Computed values

| Compound | Space group | System | Functional | Remark | Result | experiment |
|---|---|---|---|---|---|---|
| (11-20)-oriented BaLaNi2As2 surface | No. 164 | film thickness 6.2 Å | HSEsol | - | calculated Eg 0.00 eV | - |
| Bi2Sb4Se3Te6 | No. 156 | neutral vacant Te site (site 1 of 6), 45 atoms per supercell, pure elements as reference | r2SCAN+D3(BJ) | - | formation energy 1.71 eV | - |
| (010)-oriented Zr2AlSi2 surface | No. 15 | film thickness 5.2 Å | PBEsol | - | density of states within about 0.2 eV of the Fermi energy 0.571 states/eV per atom | - |
| (110)-oriented YB6 surface | No. 221 | film thickness 5.8 Å | r²SCAN | - | density of states within about 0.2 eV of the Fermi energy 0.355 states/eV per atom | - |
| TaW3GeSi7 | P4mm | - | PBEsol | - | density of states within about 0.4 eV of the Fermi energy 0.237 states/eV per atom; G_Hill 168.0 GPa; aggregate Young's modulus Y (VRH) 400.7 GPa; elastic tensor component C11 472.4 GPa; elastic tensor component C12 54.26 GPa; elastic tensor component C13 99.95 GPa | - |
| SrAsH | No. 11 | Si-for-As substitution, on 1 of 16 sublattice sites | PBEsol | doubtful | total magnetic moment per cell 0.500 μB; largest on-site spin moment 0.031 μB | - |
| TiMoC | No. 160 | Cr-for-Mo substitution (site 2 of 2), on 1 of 8 sublattice sites | MS-PBEl | - | density of states within about 0.4 eV of the Fermi energy 0.721 states/eV per atom | - |
| Cu2ZnSnS4 | Pmn21 | Ga substituting for Zn, 1 in 4 | HSE06 | doubtful | calculated largest Eg near the Fermi energy 0.800 eV | - |
| PdCoGe | No. 189 | Mn-for-Co substitution, on 1 of 9 sublattice sites | SOGGA | not the ground state; doubtful: it includes the strain energy of another functional's geometry | energy of substitution -0.50 eV | - |
| Zr2Al3 | Fdd2 | - | r²SCAN | - | lattice constant a 9.594 angstrom; lattice parameter b 13.95 angstrom; lattice parameter c 5.566 angstrom | a = 9.601, b = 13.906, c = 5.574 Å (on the paper's own axes) |
| YMoAs3 | No. 11 | - | LDA | - | calculated Eg 0.00 eV | - |
| LiNbO3-type ZnTiO3 | - | Cd-for-Ti substitution, on 1 of 8 sublattice sites | r²SCAN | - | calculated largest Eg near the Fermi energy 2.926 eV; calculated energy gap between occupied and unoccupied states 0.134 eV | undoped ZnTiO3 (R-3): band gap = 3.06 eV |
| (11-20)-oriented CdZn3S4 surface | No. 160 | film thickness 7.7 Å | HSE06 | - | calculated direct gap Eg,dir 3.317 eV | Cd0.25Zn0.75S (alloy, P63mc): band gap = 3.2 eV (film, optical absorption) |
| (010)-oriented Ca3Rh surface | No. 62 | film thickness 9.3 Å | r²SCAN | - | electron work function 2.68 eV | - |
| LaNbO4 | No. 13 | neutral Cu at an interstitial site, 24-atom supercell | DD-RSH-CAM | doubtful: a missing or small moment may come from starting with too little spin, or none | calculated largest Eg near the Fermi energy 3.657 eV; calculated energy gap between occupied and unoccupied states 0.000 eV; total magnetic moment per cell 0.000 μB; largest on-site spin moment 0.000 μB | undoped LaNbO4 (monoclinic fergusonite, C2/c): band gap = 4.35 eV (powder, UV-vis diffuse reflectance) |
| TiNi2 | P63/mmc | - | PET-OMat-S (machine-learned potential) | - | G_Hill 64.26 GPa; aggregate Young's modulus Y (VRH) 172.6 GPa; elastic tensor component C11 300.1 GPa; elastic tensor component C12 125.4 GPa; elastic tensor component C13 120.4 GPa; elastic tensor component C33 312.6 GPa | - |
| SrIr2Ge2 | I4/mmm | (100) surface, 4.2 Å film | HSE06 | doubtful | density of states within about 0.2 eV of the Fermi energy 0.407 states/eV per atom | - |
| Pt4NiCu11 | No. 69 | Au-for-Cu substitution (site 5 of 5), on 1 of 22 sublattice sites | r2SCAN+SOC | doubtful: it includes the strain energy of another functional's geometry | energy of substitution 0.27 eV | - |
| HfTiSe4 | No. 164 | - | HSE06+D3(BJ) | - | calculated largest Eg near the Fermi energy 0.234 eV; calculated energy gap between occupied and unoccupied states 0.234 eV | - |
| Si4C3Ge | Pmc21 | - | HSE06 | - | calculated largest Eg near the Fermi energy 1.329 eV; calculated energy gap between occupied and unoccupied states 1.329 eV | - |
| YScTaNbO8 | No. 3 | - | PBEsol | - | average electron effective mass 2.14 m_e | - |
| zincblende TiC | - | - | r²SCAN | - | lattice constant a 4.723 angstrom | - |
| CsPdO6I | No. 149 | neutral vacant O site, 27-atom supercell | HISS | - | calculated largest Eg near the Fermi energy 1.780 eV; calculated energy gap between occupied and unoccupied states 1.780 eV | - |
| Ba2Nb2O7 | No. 12 | - | r2SCAN+rVV10 | - | ΔEf -3.09 eV/atom | - |